DFT results

We ran r2SCAN on a random solid solution of Si$_{x}$W$_{1-x}$C (x = 0.933) [F-43m] and found that its volume is 11 Å³ per atom. We ran r2SCAN on the bismuth indium sulfide Bi$_{3}$In$_{5}$S$_{12}$ [C2/m] and found that its volume is 24 Å³ per atom. When Fe3N2 [Pbcm] is calculated with r2SCAN, the volume is 11 Å³ per atom. We ran r2SCAN on a random solid solution of Ni$_{x}$Pd$_{1-x}$Ge (x = 0.75) [Pnma] and found that its volume is 14 Å³ per atom. When the rubidium terbium scandium telluride Rb$_{2}$TbScTe$_{4}$ [P2/m] is calculated with r²SCAN+rVV10, the volume is 35 Å³ per atom. When a random solid solution of MnIr$_{1-x}$Rh$_{x}$ (x = 0.5) [Pm-3m] is calculated with r2SCAN, the volume is 14 Å³ per atom. When the aluminum titanium oxide Al$_{2}$Ti$_{7}$O$_{15}$ [C2/m] is calculated with r2SCAN, the volume is 10 Å³ per atom. When it is measured, the volume is 10.13 Å³/atom (diffraction). When InSbTe$_{3}$ [R3m] is calculated with r²SCAN+rVV10, the volume is 32 Å³ per atom. We ran r²SCAN+rVV10 on the copper niobium selenide Cu$_{2}$NbSe$_{4}$ [P-42m] and found that its volume is 24 Å³ per atom. When anorpiment (As$_{2}$S$_{3}$) is calculated with r²SCAN+rVV10, the volume is 25 Å³ per atom. In the lab, it shows a volume of 24.42 Å³/atom (diffraction). When RbH2I [Pmmn] is calculated with r²SCAN+rVV10, the volume is 27 Å³ per atom. We ran r2SCAN on the titanium niobium carbide Ti$_{5}$NbC$_{6}$ [C2/m] and found that its volume is 10 Å³ per atom. When LaPrMgPb intermetallic [F-43m] is calculated with r2SCAN, the volume is 31 Å³ per atom. We ran r²SCAN+rVV10 on a random alloy of Pt0.952Hf0.048Se2 [P-3m1] and found that its volume is 22 Å³ per atom. When the rubidium protactinium iodide RbPaI$_{6}$ [C2/m] is calculated with r²SCAN+rVV10, the volume is 47 Å³ per atom. We ran r²SCAN+rVV10 on a random alloy of AgInSe0.75S1.25 [I-42d] and found that its volume is 25 Å³ per atom. We ran r2SCAN on inverse perovskite Yb$_{3}$SnO and found that its volume is 22 Å³ per atom. Experimentally, it has a volume of 22.63 Å³/atom (diffraction). We ran r²SCAN+rVV10 on Zn2TeSe [Cm] and found that its volume is 25 Å³ per atom. We ran r2SCAN on NiPdP [P-62m] and found that its volume is 12 Å³ per atom. We ran r²SCAN+rVV10 on the lead magnesium iodide Pb$_{2}$MgI$_{6}$ [C2/m] and found that its volume is 40 Å³ per atom. We ran r²SCAN+rVV10 on the bismuth selenide Bi$_{8}$Se$_{3}$ [R-3m] and found that its volume is 32 Å³ per atom. We ran r²SCAN+rVV10 on a random solid solution of Pb$_{x}$La$_{1-x}$S (x = 0.5) [Fm-3m] and found that its volume is 27 Å³ per atom. We ran r²SCAN+rVV10 on a random alloy of Bi1.917Cr0.083S3 [P1] (remark: The cell didn't keep the structure that is given, since its atoms moved up to 1.2 Å from their sites, so its values are those of a distorted form) and found that its volume is 26 Å³ per atom. We ran r²SCAN+rVV10 on a random solid solution of Bi$_{3}$SbGeTe$_{7}$ [P-3m1] and found that its volume is 33 Å³ per atom.